First-principles data

compound, symmetry, system, theory, remark, cell volume per atom [A^3/atom], measured
rhombohedral CrBiTe2, "R-3m, no. 166", pressurized to 4.5 GPa, PET-OMat-S (machine-learned potential), -, 27.1, -
hexagonal HfZrN2, "P-6m2, no. 187", starting from the P-6m2 structure, PET-MAD-S 1.6 (machine-learned potential), -, 11.8, -
hexagonal MoPd7, "P-6m2, no. 187", -, EAM (force field), -, 15.2, -
Au8In2Bi, P-1, +0.8% biaxial strain in the (100) plane, MACE-MPA-0 (machine-learned potential), doubtful, 20.9, -
hexagonal Ru2Ge, "P-62m, no. 189", -, r²SCAN, -, 14.3, -
tetragonal CsKSe, "P4/nmm, no. 129", -, SCAN, -, 39.8, -
MgLa3Ru, Pm-3m, -, GGA-PBEsol, -, 32.5, -
Pt2Si3, P63/mmc, at 12 GPa, GGA-PBEsol, -, 14.9, -
L12 TaRh3, -, -, r²SCAN, -, 14.5, volume = 14.38 Å³/atom (diffraction)
monoclinic Mo4Ru6CoNi, "Cm, no. 8", "ε_[001] = -1.5%, uniaxial", GGA-PBEsol, -, 13.5, -
monoclinic HfNb3N4, "C2/m, no. 12", -, vdW-DF-cx, -, 11.1, -
tetragonal InGaB2N4, "I-42m, no. 121", -, r²SCAN, -, 9.2, -
orthorhombic La2CuN3, "Immm, no. 71", -, MACE-MPA-0 (machine-learned potential), -, 15.1, -
hexagonal Mn4CuC2As, "P-6m2, no. 187", -, HSE, doubtful, 12.4, -
cubic Rh2AgGe, "Pm-3m, no. 221", -, BLYP, -, 16.1, -
orthorhombic ZnNiO2, "Pmmm, no. 47", -, GGA-PBEsol, -, 9.2, -
MgZrTe2, P63/mmc, at 2 GPa, GGA-PBEsol, -, 23.9, -
rhombohedral Al7PAs6, "R3m, no. 160", -1% equibiaxial strain in (0001), PET-MAD-S 1.6 (machine-learned potential), -, 22.2, -
zinc-blende cadmium selenide, "F-43m, no. 216", +1.6% equibiaxial strain in (110), AM05, -, 29.1, unstrained CdSe (P63mc): volume = 28.05 Å³/atom (diffraction)
tetragonal WN (tungsten mononitride), "I41md, no. 109", -, SevenNet-0 (machine-learned potential), -, 10.4, WN (P-6m2): volume = 10.23 Å³/atom (diffraction)
trigonal NaLiSc2S4, "P3m1, no. 156", -, r²SCAN, -, 19.2, -
CsInBr3, R-3, -, r²SCAN, -, 38.2, -
orthorhombic Ta5Nb4, "Fmmm, no. 69", "ε_[010] = -1.5%, uniaxial", GGA-PBEsol, -, 17.5, -
ULa2O6, P-3m1, -, GGA-PBEsol, -, 14.2, -
orthorhombic MgZnTe2, "Pmn21, no. 31", -, r²SCAN, -, 31.1, -
Ba3HfZr2P6, C2/m, -, r²SCAN, -, 24.9, -
V3In2, R-3m, at 2 GPa, GGA-PBEsol, -, 15.7, -
orthorhombic BaCu, "Pnma, no. 62", -, GGA-PBEsol, -, 30.5, -
Ca3SeO6, R-3, -, LAK, -, 12.4, -
tetragonal Hg5CrNi2O8, "P4/mmm, no. 123", -, GGA-PBEsol, doubtful: it relaxed to a cell whose proportions differ from the given one's by over 8%, 13.0, -
triclinic PbSnS2, "P-1, no. 2", -, r2SCAN+rVV10, -, 25.1, -
trigonal Ag3In2, "P-3m1, no. 164", -, GGA-PBEsol, -, 20.5, -